{"formula": "tin disulfide", "sg": "R-3m", "observed": "SnS2 (P-3m1): smallest direct gap = 2.88 eV (optical measurement)", "xc": "r2SCAN+D3(BJ)", "calculated Eg^dir [eV]": 2.006}
{"formula": "KHSO3", "sg": "P-1", "case": "constrained to the KHSeO3 lattice", "xc": "DFT (r2SCAN)", "mean NN distance [Å]": 1.548, "⟨dNN⟩ (S site, 3-fold coordination) [Å]": 1.552}
{"formula": "RbLi2CrO4", "sg": "I-42m", "case": "ferromagnetic (001) planes stacked antiferromagnetically", "xc": "DFT (PBEsol)", "maximum local spin moment [μB]": 0.730, "energy difference ΔE relative to the ferromagnetically initialised solution [meV per Cr atom]": 0.20}
{"formula": "ordered Sr0.5Ca0.5TiO3", "sg": "I-42m", "xc": "DFT (PBEsol)", "remark": "doubtful", "direction-averaged hole mass mh (harmonic mean) [mₑ]": 1.826}
{"formula": "GeSi13", "sg": "Cm", "case": "under 1 GPa pressure", "xc": "PET-OMat-S (machine-learned potential)", "V/N [Å3/atom]": 20.4}
{"formula": "CoPt6Ni5", "sg": "Cmmm", "xc": "TASK", "calculated electronic band gap [eV]": 0.00}
{"formula": "Y2NiPdAs2", "sg": "Pmc21", "case": "uniaxial [010] strain of +1.6%", "xc": "TASK", "electronic DOS in a window of about ±0.4 eV centered on the Fermi energy [states/eV per atom]": 0.280}
{"formula": "Rh2Cd3", "sg": "P-3m1", "xc": "MACE-MPA-0 (machine-learned potential)", "single-crystal elastic constant C44 [GPa]": 23.54, "Poisson's ratio (Voigt–Reuss–Hill average)": 0.371, "longitudinal wave velocity of the polycrystalline aggregate [km/s]": 3.640, "speed of sound (shear waves, polycrystal) [km/s]": 1.646, "Debye temperature derived from elastic moduli [K]": 203.8}
{"formula": "AgRhGeS4", "sg": "Imma", "xc": "WC", "E_f [eV per atom]": -0.46}
{"formula": "MgRuNi2C", "sg": "P4/mmm", "xc": "AM05", "V/N [Å3/atom]": 11.4}
{"formula": "CeNF", "sg": "R-3m", "case": "constrained to the ThNF lattice", "xc": "DFT (r2SCAN)", "Debye temperature derived from elastic moduli [K]": 350.0}
{"formula": "Ca5B3O9F", "sg": "Cm", "case": "under +6.75% shear between [100] and [010]", "xc": "DFT (r2SCAN)", "mean NN distance [Å]": 1.688, "distance from fluorine to the closest atom in its first coordination shell [Å]": 2.317, "longest F–X distance (X = first-shell neighbor) [Å]": 2.467}